Calculated properties

When hafnium tin sulfide (HfSnS₄) (P3m1) (biaxially strained by +1.5% in the (0001) plane) is calculated with r2SCAN+rVV10, the theoretical smallest direct gap is 2.079 eV. Experimentally, PbSe (Fm-3m) has a smallest direct gap of 0.29 eV (rocksalt, 300 K). When rock-salt PbSe (Fm-3m) is calculated with DFT-HSE06, the theoretical smallest direct gap is 0.711 eV. We ran PET-MAD-S 1.6 (machine-learned potential) on Fr2HfF6 (P-3m1) and found that its lowest optical phonon at the zone centre (negative if imaginary) is 46.38 cm⁻¹. In the lab, unstrained BiVO4 (Pbcn) shows a volume of 13.46 Å³/atom (diffraction). We ran MACE-MPA-0 (machine-learned potential) on tetragonal scheelite BiVO₄ (uniaxial strain ∥ [001]: +2%) and found that its volume is 13.3 Å³/atom. When ScTiFe₄ intermetallic (F-43m) is calculated with DFT-HSE06 (remark: doubtful: it includes the strain energy of another functional's geometry), the formation energy is -0.17 eV/atom. We ran RPA@r2SCAN on ordered Ta₁.₅Nb₀.₅Ru (Amm2) and found that its formation energy is -0.30 eV/atom. When NaHHfF₆ (P1) is calculated with WC (remark: doubtful: it includes the strain energy of another functional's geometry), the formation energy is -3.04 eV/atom. When Rb2MnI4 (I4/mmm) is calculated with HISS (remark: doubtful), the hole mass (harmonic mean over directions) is 1.401 m_e. When scandium aluminum nitride (ScAl₂N₃) (I-4m2) is calculated with DFT-r2SCAN (remark: without LO-TO splitting), the highest zone-center phonon is 764 cm-1. When double perovskite Ba₂GdSbO₆ is calculated with PBE0, the magnetic moment is 0.70 μB/atom. When strontium gallium germanide (Sr₂Ga₃Ge) (Pmm2) is calculated with DFT-PBEsol, the lowest optical phonon at the zone centre (negative if imaginary) is 44.56 cm⁻¹. We ran MS2 on Cu3VO3Te (R3m) (remark: doubtful: it includes the strain energy of another functional's geometry) and found that its formation energy is -0.83 eV/atom. When ordered In₀.₅Ga₀.₅S₀.₂₅Te₀.₇₅ (Pm) is calculated with rVV10, the bulk modulus is 24 GPa. When cesium gold copper arsenide (Cs₄AuCuAs₂) (C2/m) (uniaxial strain ∥ [100]: +0.75%) is calculated with DFT-r2SCAN, the energy relative to the unstrained cell is 0.110 meV/atom and the uniaxial stress, positive in tension is 0.126 GPa. We ran DFT-r2SCAN on lanthanum nickel antimonide (LaNiSb) (P6₃/mmc) and found that its resistivity times mean free path, ρλ (along c) is 82.91 10⁻¹⁶ Ω m². We ran DFT (LDA) on cadmium molybdenum nitride (CdMoN₂) (P6₃/mmc) and found that its density of states within about 0.2 eV of the Fermi level is 0.132 states/eV per atom.